Simulation summary

crystal  space group  case  measured  method  remark  result
MgAgSe2O6  C2/m  +2.4% uniaxial strain along [100]  -  HSE12  -  volume per atom 15.1 Å³/atom
orthorhombic ZnPt2In  Pmm2, #25  -  -  BEEF-vdW  without LO-TO splitting  maximum zone-center phonon frequency (no LO-TO splitting) 177 1/cm
monoclinic Li4AgAu3O4  C2/m, #12  -  -  RS-DDH  -  calculated direct band gap 1.907 eV
InGeO3  P-31m  -  -  r2SCAN+D3(BJ)-ATM  -  average electron effective mass 0.26 m0
orthorhombic Ir2In2B  Immm, #71  at a pressure of 4.5 GPa  -  DFT-PBEsol  -  density of states within about 0.2 eV of the Fermi energy 0.317 states/eV per atom
cubic Hf2VW  Fm-3m, #225  -  -  PET-OMat-S (machine-learned potential)  -  longitudinal wave velocity of the polycrystalline aggregate 3.781 km/s; transverse elastic wave velocity in the polycrystal 1.777 km/s; Debye characteristic temperature from elastic data 225.0 K
Cu2Sb-type manganese aluminum germanide  -  under uniaxial strain of +1% in the [001] direction  -  SevenNet-0 (machine-learned potential)  -  energy relative to the unstrained structure 0.567 meV/atom; σ_uniaxial (tensile > 0) 1.215 GPa
GaB2P3  P3m1  at 8 GPa  -  DFT-r2SCAN  -  lowest zone-center optical phonon frequency (negative if imaginary) 108.6 1/cm
monoclinic ordered Ba0.5Sr0.5SnSe2  P2/m, #10  -  -  DFT-PBEsol  -  lowest zone-center optical phonon frequency (negative if imaginary) 23.11 1/cm
monoclinic ordered Sc0.5In0.25Al0.25N  P2/m, #10  -  -  WC  -  average electron effective mass 0.50 m0
rhombohedral TaNbTi2C3  R3m, #160  using the TaNbW2C3 cell parameters  -  rev-vdW-DF2  -  density of states within about 0.2 eV of the Fermi energy 0.492 states/eV per atom
orthorhombic NaAgSe  Cmme, #67  -  -  DD-RSH-CAM  -  calculated energy band gap 3.42 eV
tetragonal ordered AgBa0.5Sr0.5Sb  P-4m2, #115  -  -  DFT-r2SCAN  -  mass per unit volume 5.625 g/cm³; nearest-neighbor distance averaged over all atoms 3.183 angstrom; length of lattice vector a 5.224 angstrom; lattice constant c 7.401 angstrom; mean bond length between the Ag site and its 4 nearest neighbours 3.202 angstrom
Hf3SnO8  Immm  -  Hf3SnO8 (alloy, Pbcn): static permittivity 13 (dielectric measurement)  DFT-r2SCAN  doubtful: two programs disagree under PBEsol  static εr 21.6
monoclinic Ca2AuIn3  Cm, #8  -  -  PET-OMat-S (machine-learned potential)  -  B0 46 GPa
hafnon (hafnium silicate)  -  under uniaxial strain of -1% in the [110] direction  unstrained HfSiO4 (I41/amd): thermal conductivity 13.3 W/(m K) (polycrystal, 97.6% dense, 303 K, laser flash and hot disk), thermal conductivity 11 W/(m K) (polycrystal, 295 K)  PET-MAD-S 1.6 (machine-learned potential)  -  mean phonon thermal conductivity κph at a temperature of 300 K 21.21 W m⁻¹ K⁻¹; phonon thermal conductivity κph in the plane normal to c at 300 K 19.58 W m⁻¹ K⁻¹; lattice thermal conductivity parallel to c (300 K) 24.46 W m⁻¹ K⁻¹; direction-averaged lattice contribution to the thermal conductivity at 300 K with every element isotopically pure 21.38 W m⁻¹ K⁻¹
hexagonal Ti2CuAg3  P-6m2, #187  -  -  DFT-PBEsol  -  B0 136 GPa
orthorhombic ordered Ga1.5Al0.5NSb  Cmm2, #35  -  -  PET-OMat-S (machine-learned potential)  -  maximum zone-centre vibrational frequency of the computational cell 655.9 1/cm
rhombohedral Ag2TlBiCl6  R3, #146  +3% biaxial strain parallel to (0001)  -  DD-PBE0  -  calculated energy band gap 4.75 eV
trigonal V2Os  P-3m1, #164  -  -  DFT-PBEsol  -  C33 450.5 GPa; C44 148.7 GPa; Hill-averaged Poisson ratio 0.296; longitudinal wave velocity of the polycrystalline aggregate 6.133 km/s; transverse elastic wave velocity in the polycrystal 3.300 km/s; Debye characteristic temperature from elastic data 465.0 K
orthorhombic ordered Hf0.5Ti0.5WO4  Cmmm, #65  using the HfZr2TiO8 cell parameters  -  DFT-r2SCAN  -  nearest-neighbor distance averaged over all atoms 2.030 angstrom; mean bond length between the W site and its 6 nearest neighbours 2.070 angstrom
tetragonal HfTiLi  P4/nmm, #129  -  -  PET-OMAD-S (machine-learned potential)  without LO-TO splitting  maximum zone-center phonon frequency (no LO-TO splitting) 353 1/cm
BaCaZn2In2  P-3m1  -  -  DFT-HSE06  -  lowest zone-center optical phonon frequency (negative if imaginary) 62.07 1/cm
tetragonal LaCuSi3  I4mm, #107  -  -  PET-MAD-S 1.6 (machine-learned potential)  -  volume per atom 17.4 Å³/atom